DFT results

Formula; Symmetry; Case; expt.; Method; Remark; Result
BaFeF4; Cmc2_1; -; ordered moment 4.2 μB (for Fe); PBE+U; -; maximum atom-resolved spin moment 3.770 Bohr magnetons
beta-Mn2V2O7; C2/m; +3% biaxial strain in the (100) plane, other dimensions held; unstrained Mn2V2O7 (alpha, triclinic, P-1): ordered moment 5.19 μB (single crystal, for Mn, 4 K, single-crystal neutron diffraction refinement); r2SCAN; -; "maximum atom-resolved spin moment 4.438 Bohr magnetons; energy relative to the unstrained structure 16.82 meV atom⁻¹; avg. in-plane stress (+ = tension) 6.917 GPa"
RbCr2F7; P2/m; -; -; PBE+U; -; maximum atom-resolved spin moment 2.900 Bohr magnetons
EuAl2Si2; P-3m1; +1.5% uniaxial strain along [0001]; -; r2SCAN; -; maximum atom-resolved spin moment 6.471 Bohr magnetons
ilmenite-type MnSnO3; -; +1.5% shear deformation between [11-20] and [0001]; -; PBEsol; not the ground state; "maximum atom-resolved spin moment 4.435 Bohr magnetons; energy relative to the unstrained structure 0.312 meV atom⁻¹; stress in shear 0.562 GPa"
MnGa2PbO6; R-3; under an applied pressure of 3 GPa; -; HSE06; -; maximum atom-resolved spin moment 2.975 Bohr magnetons
MnBi2Te4; R-3m; under uniaxial strain of +1.5% in the [11-20] direction; unstrained MnBi2Te4 (R-3m): ordered moment 4.04 μB (for Mn, 10 K, neutron powder diffraction); LDA; not the ground state; maximum atom-resolved spin moment 4.596 Bohr magnetons
VO2; Pmc2_1; (001)-plane biaxial strain: +4.5%; -; PBE; not the ground state; "maximum atom-resolved spin moment 0.708 Bohr magnetons; energy relative to the unstrained structure 40.69 meV atom⁻¹; avg. in-plane stress (+ = tension) 13.42 GPa"
HgMnHfF7; Cmcm; -; -; PBE+U; -; maximum atom-resolved spin moment 4.690 Bohr magnetons
NiBr2; R-3m; -; ordered moment 2 μB (for Ni); PBE; -; maximum atom-resolved spin moment 1.403 Bohr magnetons
Ba2RuTaO6; P4/mmm; -; -; HSE06; -; maximum atom-resolved spin moment 0.650 Bohr magnetons
Fe6TeSe5; R3; under an applied pressure of 2 GPa; -; LDA; -; maximum atom-resolved spin moment 2.846 Bohr magnetons
weberite Na2NiGaF7; -; -; -; r2SCAN; -; maximum atom-resolved spin moment 1.760 Bohr magnetons
Gd2Y2Fe3C6; R-3m; -; -; PBE+U; -; maximum atom-resolved spin moment 7.050 Bohr magnetons
CaMn2SbBi; P3m1; -1.6% uniaxial strain along [11-20]; -; LDA; -; maximum atom-resolved spin moment 3.228 Bohr magnetons
K3Ca2VO6; Fddd; -; -; PBE+U; -; maximum atom-resolved spin moment 0.000 Bohr magnetons
Eu2Ir3Ga9; Cmcm; -; -; PBE+U; -; maximum atom-resolved spin moment 6.700 Bohr magnetons
CdCl2-type CoCl2; R-3m; -; ordered moment 3.1 μB (rhombohedral, for Co, neutron diffraction); LDA; -; maximum atom-resolved spin moment 2.401 Bohr magnetons
FeZn; Pm-3m; -; -; HSE03; -; maximum atom-resolved spin moment 3.036 Bohr magnetons
Gd3Ru8C6; Fmmm; -; -; PBE+U; -; maximum atom-resolved spin moment 6.940 Bohr magnetons
Li2MnCrF7; Imma; -; -; PBE+U; -; maximum atom-resolved spin moment 4.670 Bohr magnetons
Hf2VSiO8; P-4m2; under an applied pressure of 1.5 GPa; -; PBEsol; -; maximum atom-resolved spin moment 0.831 Bohr magnetons
NaV2O4; Fd-3m; -; -; r2SCAN; -; maximum atom-resolved spin moment 1.479 Bohr magnetons
FeS; Fm-3m; -; FeS (hexagonal): ordered moment 4 μB (for Fe, neutron diffraction); HSEsol; not the ground state; maximum atom-resolved spin moment 3.626 Bohr magnetons